{"compound": "NiRuIr2", "space_group": "I4/mmm", "method": "PBEsol", "D_calc [g cm⁻³]": 17.31, "N(EF) [per eV per atom]": 1.14}
{"compound": "LiBaInAs2", "space_group": "I-4m2", "method": "HSE06", "magnetic moment [μB/atom]": 0.00}
{"compound": "trigonal B6Ru3Tc", "space_group": "#156", "method": "r2SCAN", "theoretical band gap Eg [eV]": 0.00}
{"compound": "hexagonal BGe3N3O3", "space_group": "#176", "method": "r2SCAN", "theoretical smallest direct band-gap energy Eg,dir [eV]": 3.85}
{"compound": "rhombohedral AlO6Sb2Sc", "space_group": "#146", "method": "HSE06+D3", "theoretical smallest direct band-gap energy Eg,dir [eV]": 4.83, "D_calc [g cm⁻³]": 4.77, "energy relative to competing phases [meV/atom]": 70}
{"compound": "Li6Cu4P5", "space_group": "I-4", "system": "wavelength: 633, thickness: 10", "method": "PBEsol, from the optical spectrum", "ħω_p (Drude) [eV]": 4.08}
{"compound": "PdBi", "space_group": "P63/mmc", "observed": "volume = 22.04 Å³/atom (diffraction)", "method": "r²SCAN+rVV10", "volume per atom [Å^3/atom]": 22.3}
{"compound": "trigonal AsCHfTa", "space_group": "#164", "method": "PBEsol", "intrinsic (phonon-limited) resistivity along the easy transport direction at 300 K [micro-ohm cm]": 14.97, "electrical resistivity anisotropy ratio (max/min)": 1.02, "resistivity due to phonon scattering at 77 K, calculated with Ziman's formula [micro-ohm cm]": 1.87, "temperature coefficient of the phonon-limited resistivity at 300 K [% per K]": 0.41, "electron mean free time in the Drude model at 300 K [fs]": 30.6, "plasma frequency (PBEsol) [eV]": 3.24}
{"compound": "monoclinic NaS4SbSn2", "space_group": "#8", "method": "r²SCAN with spin-orbit coupling", "r2SCAN spin splitting at the conduction band minimum [meV]": 116, "uniaxial share of the spin texture around the valence band maximum, calculated with r2SCAN [%]": 93, "VBM spin splitting (r2SCAN) [meV]": 13, "r2SCAN-calculated Rashba SOC parameter α of the VB edge [eV Å]": 0.52, "ΔE_valley (VBM, r2SCAN) [meV]": 0.000}
{"compound": "monoclinic InO16Sb4Y3", "space_group": "#3", "method": "a calculation of effective masses (r²SCAN on HSE06's structure, without spin-orbit coupling)", "mean hole effective mass mh* [m₀]": 4.59, "conduction-band density of states effective mass [m₀]": 0.38, "minimum directional electron effective mass [m₀]": 0.37, "electron effective mass in the heaviest direction [m₀]": 0.42, "CB to CB+1 separation ΔE at the CBM k-point [eV]": 1.68, "density of states effective mass of holes mdh [m₀]": 5.63}
{"compound": "rhombohedral InO6Pb2Sb", "space_group": "#146", "method": "r2SCAN", "electron effective mass [m₀]": 0.54}
{"compound": "orthorhombic NbO5V", "space_group": "#31", "method": "r²SCAN+D4", "ε(0)": 40.7}
{"compound": "cubic FeGeTc2", "space_group": "#225", "method": "r²SCAN, from the Fermi surface", "average plasma frequency ωp [eV]": 4.51}
{"compound": "orthorhombic O4Ti2Tl", "space_group": "#71", "method": "r²SCAN+rVV10", "remark": "the magnetic order is undecided", "magnetic moment [μB/atom]": 0.00}
{"compound": "trigonal O8Re2Zn", "space_group": "#164", "method": "HSE06", "theoretical smallest direct band-gap energy Eg,dir [eV]": 5.71}
{"compound": "tetragonal HfSb2Sc2Zr", "space_group": "#115", "method": "r2SCAN", "energy relative to competing phases [meV/atom]": 17, "N(EF) [per eV per atom]": 0.86}
{"compound": "La2SiBr2", "space_group": "C2/m", "method": "r²SCAN+rVV10", "largest principal value of ωp [eV]": 3.36, "plasma frequency anisotropy ωp,max/ωp,mid": 5.2}
{"compound": "orthorhombic K2MgPb", "space_group": "#63", "method": "r²SCAN+rVV10", "volume per atom [Å^3/atom]": 39.0}
{"compound": "cubic BeCuIrMg", "space_group": "#216", "method": "r2SCAN", "ΔHf [eV/atom]": -0.19}
{"compound": "monoclinic Ba2HNbO6Sr", "space_group": "#8", "method": "r2SCAN", "magnetic moment [μB/atom]": 0.00}
{"compound": "monoclinic NSr", "space_group": "#12", "method": "rev-vdW-DF2", "D_calc [g cm⁻³]": 4.01, "energy relative to competing phases [meV/atom]": -3, "N(EF) [per eV per atom]": 0.43}
{"compound": "Tl2Sr2O3", "space_group": "R-3m", "method": "r2SCAN", "ε(0)": 18.7}
{"compound": "trigonal C2H", "space_group": "#164", "method": "r2SCAN", "TD-DFT optical penetration depth δp at λ = 30.4 nm [nm]": 28.2, "TD-DFT optical penetration depth δp at λ = 58.4 nm [nm]": 6.1, "TD-DFT reflectivity R at λ = 30.4 nm [%]": 1.96, "TD-DFT reflectivity R at λ = 58.4 nm [%]": 26.5}
{"compound": "cubic antiperovskite AsCa3N", "method": "r²SCAN, of the electrons alone, at long wavelengths", "index of refraction": 2.794, "Δn": 0.000}